At the DFT (r2SCAN) level, HgZn₂SeTe₂ (P3m1) shows a softest optical mode frequency at q = 0 (negative if unstable) of 25.55 cm-1. According to DFT-PBEsol, CsGeBrI2 (Cm) has an average volume per atom of 39.2 Å3/atom. According to DFT-PBE, C11b tungsten disilicide has a bulk modulus B of 219 GPa. As measured, it has a bulk modulus of 222 GPa. According to DFT (LDA), dhcp Al (P63/mmc) (+0.75% shear strain between [1-100] and [11-20]) has a density of states N(E) averaged over approximately E_F ± 0.2 eV of 0.408 states/eV per atom and an average Fermi velocity of 13.07 10⁵ m/s. At the DFT-PBE level, InGaO₃ (P6₃/mmc) shows an a-axis lattice constant of 3.367 angstrom, a c-axis length of 12.21 angstrom, a mass per unit volume of 6.443 g/cm³ and a ⟨d_NN⟩ of 2.016 angstrom. Measurements on it find a = 3.31, c = 12.039 Å (database record of J. Inorg. Nucl. Chem. 30). At the DFT-PBE level, ordered Ge₀.₂Si₀.₈C (R3m) shows a hole effective mass (harmonic mean over directions) of 0.581 m_0. According to DFT-PBE, Ti₅SnAs₆ (C2/m) has an E_form of -0.64 eV/atom. At the MACE-MPA-0 (machine-learned potential) level, InS (Fm-3m) (on the lattice of InSe) shows a Voigt–Reuss–Hill shear modulus of 16.24 GPa, a Young's modulus E in the Hill approximation of 43.09 GPa, a stiffness matrix element C11 of 62.16 GPa, a stiffness matrix element C12 of 31.07 GPa and a stiffness matrix element C44 of 16.72 GPa. At the DFT-PBE level, a sheet of MoS2 (+1.6% uniaxial strain in its plane, at right angles to a shortest lattice vector, other dimensions held) shows a ΔE vs. the undeformed cell of 2.709 meV atom⁻¹ and a 2D uniaxial stress σ (positive in tension) of 1.998 N/m. According to DFT-PBEsol, HfZrCN (P6̄m2) (-1% isotropic strain within the (0001) plane) has a calculated band-gap energy of 0.00 eV. At the DFT-PBEsol level, hexagonal cesium magnesium chloride shows an average electron effective mass of 0.38 m_0. According to DFT-PBE, Fe₂PtMn (I4/mmm) (remark: not the ground state) has a net spin moment of 2.32 Bohr magnetons per atom. At the PET-OMAD-S (machine-learned potential) level, ZnGeN₂ (zinc germanium nitride) (R3̄m) (+1% isotropic strain within the (101̄0) plane) shows an average volume per atom of 9.6 Å3/atom. Experimentally, unstrained ZnGeN2 (Pna21) has a volume of 11.40 Å³/atom (diffraction). At the MS2 level, SrO (P63/mmc) (started as wurtzite) (remark: doubtful: it includes the strain energy of another functional's geometry) shows an E_form of -2.69 eV/atom. As measured, SrO (Fm-3m) has a formation enthalpy of -592 kJ/mol (298 K, Kubaschewski thermochemical tables). According to r2SCAN+rVV10, L10 MnGa (under an applied pressure of 3 GPa) has a density of states N(E) averaged over approximately E_F ± 0.2 eV of 0.442 states/eV per atom, an average Fermi velocity of 5.642 10⁵ m/s, a spin polarization P close to the Fermi level of -28.82 % and a maximum site-projected spin moment of 2.897 μB. According to PET-OMat-S (machine-learned potential), SnHgS₂ (P4̄m2) has a softest optical mode frequency at q = 0 (negative if unstable) of 16.39 cm-1. According to DFT-PBE, CaBe₂CS (P3m1) (+3.6% isotropic strain within the (0001) plane) has a softest optical mode frequency at q = 0 (negative if unstable) of 163.9 cm-1 and a one-third of the trace of the high-frequency dielectric tensor of 7.167. According to PET-OMAD-S (machine-learned potential), HfNbCN (P3m1) has a bulk modulus B of 252 GPa. At the WC level, Al₂Cu (P3̄m1) (+2% isotropic strain within the (0001) plane) shows a calculated band-gap energy of 0.00 eV. Experimentally, unstrained Al2Cu (Al2Cu type, I4/mcm) has a band gap of 0 eV (a metal, no gap). At the PET-OMAD-S+D3(BJ) (machine-learned potential) level, ordered Ga₀.₇₅Al₀.₂₅P₀.₇₅Sb₀.₂₅ (P3m1) (-1.5% isotropic strain within the (101̄0) plane) shows a ΔE vs. the undeformed cell of 4.203 meV atom⁻¹ and a mean biaxial stress (tension positive) of -2.103 GPa. According to DFT (LDA), an atomically thin sheet of CdI₂ (cadmium iodide) has a valence band maximum below the vacuum level of 6.36 eV. At the GFN1-xTB (tight binding) level, NbMoS₃Se (P3m1) (+1.2% isotropic strain within the (101̄0) plane) shows a density of states N(E) averaged over approximately E_F ± 0.2 eV of 0.784 states/eV per atom, a ΔE vs. the undeformed cell of 1.750 meV atom⁻¹ and a mean biaxial stress (tension positive) of 1.289 GPa. At the DFT-PBEsol level, ordered ZnS₀.₅Se₀.₅ (R3̄m) (remark: without LO-TO splitting) shows a highest Γ-point phonon frequency of 236 cm-1. At the rev-vdW-DF2 level, SnGeSe2 (Pmn21) (+1.6% biaxial strain in the (010) plane) shows an average electron effective mass of 0.30 m_0. At the GLLB-SC level, RbPbBr₃ (rubidium lead bromide) (Pm3̄m) (under an applied pressure of 2 GPa) shows a calculated band-gap energy of 1.71 eV. According to PBE+D3(BJ), In₆Te₃Se₂S (Cm) ([010]–[001] shear strain: +1.12%) has a ⟨d_NN⟩ of 2.716 angstrom, a shortest bond length from In to its first coordination sphere of 2.587 angstrom and a first-shell In bond distance (max.) of 2.822 angstrom. According to DFT (LDA), Zn₃Ga (Immm) ((001) biaxial strain, ε_∥ = +2%, ε_⊥ = 0) has a density of states N(E) averaged over approximately E_F ± 0.2 eV of 0.293 states/eV per atom and an average Fermi velocity of 13.04 10⁵ m/s. According to SevenNet-0+D3(BJ) (machine-learned potential), Mg2Sn3O5 (R3m) has an average volume per atom of 15.4 Å3/atom. At the PBE+D3(BJ) level, ordered InTe₀.₁₂₅S₀.₁₂₅Se₀.₇₅ (Cm) shows a calculated E_g^dir of 0.303 eV. According to revPBE, Hf₄ZnPbC₂ (P6̄m2) has a density of states N(E) averaged over approximately E_F ± 0.2 eV of 0.388 states/eV per atom. According to DFT (LDA), ordered Mg₀.₅Cd₀.₂₅Zn₀.₂₅O (P4/mmm) ((001) biaxial strain, ε_∥ = +3%, ε_⊥ = 0) (remark: without LO-TO splitting) has a highest Γ-point phonon frequency of 577 cm-1. According to PBE+D3(BJ), TiPBr (P3m1) (-1.5% isotropic strain within the (0001) plane) (remark: doubtful) has a static dielectric constant of 29.4.